formula; symmetry; case; theory; result; lab value
TaGe2; Pnma; -; MACE-MPA-0 (machine-learned potential); K_0 171 GPa; -
Al8P5As3; Amm2; -; PET-OMat-S (machine-learned potential); Debye temperature derived from elastic moduli 464.7 K; -
Sr2IrO4; I4/mmm; -; r2SCAN+SOC; theoretical electronic band gap 0.00 eV; Sr2IrO4 (K2NiF4-type layered perovskite, I41/acd): band gap = 0.41 eV (single crystal, 10 K, reflectance spectroscopy with Kramers-Kronig analysis)
rhombohedral ordered In₀.₅Ga₀.₂₅Al₀.₂₅P; R3m; -; DFT-r2SCAN; theoretical electronic band gap 1.25 eV; In0.5Ga0.25Al0.25P (alloy, F-43m): band gap = 2.25 eV (disordered alloy, at direct-indirect crossover composition)
rhombohedral HgNa₄P₂; R3̄m; -; DFT-PBEsol; cell volume per atom 25.9 Å³ per atom; volume = 26.32 Å³/atom (diffraction)
Hf3TiS8; -; sheet, -3% biaxial strain in its plane; DFT-r2SCAN; E_vac − E_CBM 5.61 eV; -
tetragonal Co₂IrSc; P4/mmm; -; DFT-PBEsol; cell volume per atom 12.9 Å³ per atom; -
Zr2Te; Cmcm; +3% biaxial strain in the (010) plane, other dimensions held; MACE-MPA-0 (machine-learned potential); "E_strained − E_unstrained 25.91 meV atom⁻¹; avg. in-plane stress (+ = tension) 5.765 GPa"; -